PdCuSn2 (Pnnm) was studied in WC (remark: without LO-TO splitting), where its highest-frequency Γ mode without LO–TO splitting equals 226 1/cm.
Within DFT (PBE), ordered In0.5Ga0.25Al0.25N (Cm) ((001)-plane biaxial strain: +1%) is found to have a total energy per atom referenced to zero strain of 2.030 meV/atom and a half-trace of the in-plane stress tensor (compression negative) of 2.499 GPa.
Within DFT (PBEsol), TiSn3S8 (R-3m) is found to have an atomic volume of 22 Å3/atom.
A 2D sheet of MoTe2 was studied in HSE06@PBE, where its theoretical energy band gap equals 1.5 eV.
A 2D sheet of ordered Sn0.5Ge0.5Se0.5Te0.5 (uniaxially strained in-plane by +1.6%, normal to a shortest lattice vector) was studied in PBE+D3(BJ) (remark: doubtful), where its EA equals 3.5 eV.
Within MS2, Ga2CS (R3m) is found to have a formation energy of 0.0 eV/atom.
Within HSE06 hybrid DFT, Bi6Se2Te7 (C2/m) is found to have a theoretical energy band gap of 0.9 eV.
Within r2SCAN meta-GGA, ordered Ba0.5Sr0.5ZrO3 (P4/mmm) (at 4.5 gigapascals) is found to have a theoretical minimum direct energy gap of 3.910 eV.
ZrAs2 (Pnma) was studied in vdW-DF2, where its N(E) within ~0.4 eV of EF equals 0.206 states/eV per atom.
A 2D sheet of Hf2VS6 was studied in rev-vdW-DF2, where its net spin moment equals 0.1 μB/atom.
hexagonal diamond Si (+1% axial strain in the [1-100] direction) was studied in DFT (PBEsol), where its min. optical phonon freq. at Γ (imag. as negative) equals 93.89 1/cm.
CdTe was studied in B3LYP, where its theoretical minimum direct energy gap equals 1.536 eV. Experimentally, CdTe (F-43m) has a band gap of 1.49 eV (300 K).
Within PET-OMAD-S (machine-learned potential), InGaZnO4 (R3m) (+1.6% biaxial strain in the (0001) plane) is found to have a total energy per atom referenced to zero strain of 4.727 meV/atom and a half-trace of the in-plane stress tensor (compression negative) of 3.921 GPa.
Within DFT (PBE), AlN (Fm-3m) (at 3 gigapascals) is found to have a total (electronic + ionic) dielectric constant of 19. When AlN (P63mc) at ambient pressure is measured, the static permittivity is 8.9 (at 1 GHz).
Within SevenNet-0 (machine-learned potential), SiSn (Imm2) is found to have an atomic volume of 27 Å3/atom.
rock-salt HfN (Fm-3m) was studied in TPSS, where its atomic volume equals 12 Å3/atom. Experimentally, it has a volume of 11.53 Å³/atom (diffraction).
Within rev-vdW-DF2, Pb2CdAs2 (Cmc21) (+1.5% [100]/[001] shear strain) is found to have a theoretical energy band gap of 0.4 eV.
Cd2ZnSeTe2 (P3m1) (+1.5% (0001) biaxial strain, out-of-plane dimension fixed) was studied in Stillinger-Weber (force field), where its min. optical phonon freq. at Γ (imag. as negative) equals 47.26 1/cm.
Mg2HgS2Se (Cm) (on the lattice of Cd2HgS2Se) was studied in MACE-MPA-0 (machine-learned potential), where its min. optical phonon freq. at Γ (imag. as negative) equals 42.13 1/cm.
Within GFN1-xTB (tight binding), Ga4BAs5 (R3m) (remark: without LO-TO splitting) is found to have a highest-frequency Γ mode without LO–TO splitting of 588 1/cm.
ordered HgTe0.5S0.5 (R-3m) was studied in DFT-LDA, where its N(E) within ~0.2 eV of EF equals 0.540 states/eV per atom and its mean Fermi velocity ⟨vF⟩ equals 6.057 10⁵ m/s.
Au4PdIn2Sn (Pmm2) was studied in DFT (PBEsol), where its atomic volume equals 19 Å3/atom.
HfCoGe2Si2 (R3m) (-2% biaxial strain in the (11-20) plane) was studied in PET-MAD-S 1.6 (machine-learned potential), where its total energy per atom referenced to zero strain equals 10.84 meV/atom and its half-trace of the in-plane stress tensor (compression negative) equals -5.441 GPa.
InAg3O2 (R-3m) was studied in DFT (PBE), where its atomic volume equals 20 Å3/atom.
Zn3SiO5 (P4/nmm) ((001)-plane biaxial strain: +0.5%) was studied in rigid-ion Morse (force field), where its atomic volume equals 10 Å3/atom.
GaAlNAs (P3m1) (keeping the GaAlNP lattice) was studied in PET-MAD-S 1.6 (machine-learned potential) (remark: without LO-TO splitting), where its highest-frequency Γ mode without LO–TO splitting equals 600 1/cm.
A 2D sheet of TiSSe (uniaxially strained in-plane by -1.5%, normal to a shortest lattice vector) was studied in DFT (PBEsol) (remark: doubtful), where its work function Φ equals 5.4 eV.
Within PBE+D3(BJ), ordered CdSe0.5Te0.5 (R3m) (remark: doubtful: it includes the strain energy of another functional's geometry) is found to have an energy per atom referenced to the P-3m1 structure of -67.15 meV/atom.
Within DFT (PBEsol), ordered SnS0.5Se0.25Te0.25 (C2/m) ((100)-plane biaxial strain: -0.5%) is found to have a total energy per atom referenced to zero strain of 0.375 meV/atom and a half-trace of the in-plane stress tensor (compression negative) of -0.365 GPa.
Pb2TiTaO6 (P4/mmm) (+0.8% axial strain in the [110] direction) was studied in DFT-LDA, where its atomic volume equals 12 Å3/atom.
Within PET-OMAD-S (machine-learned potential), ordered In0.5Ga0.5Se (I222) ((001)-plane biaxial strain: +3.6%) is found to have an atomic volume of 26 Å3/atom.
Within DFT (PBE), HfZrW3Ti3Si8 (Pmm2) is found to have an atomic volume of 16 Å3/atom.